Computed values

| compound | symmetry | system | method | remark | volume [Å^3/atom] | experiment |
|---|---|---|---|---|---|---|
| L12 AuCu3 | - | - | DFT (PBEsol) | - | 12.8 | volume = 13.08 Å³/atom (diffraction) |
| orthorhombic MgHf2O5 | Cmcm, No. 63 | - | PET-OMat-S (machine-learned potential) | - | 13.5 | - |
| monoclinic InGa2AlSb4 | Cm, No. 8 | - | DFT (PBE) | - | 31.4 | - |
| Gd2ErFeSi3 | Cmcm | - | PBE+U | - | 20.0 | - |
| orthorhombic HfF2I2 | Cmmm, No. 65 | at 1 GPa | vdW-DF-C09 | - | 29.6 | - |
| trigonal Ba2SrTi3O9 | P3m1, No. 156 | - | rigid-ion Morse (force field) | doubtful | 12.6 | - |
| orthorhombic Sn3Pb3Si2 | Pmm2, No. 25 | - | DFT (PBEsol) | - | 32.9 | - |
| orthorhombic titanium orthosilicate | Cmmm, No. 65 | +1.6% biaxial strain parallel to (010) | DFT (PBE) | - | 9.6 | - |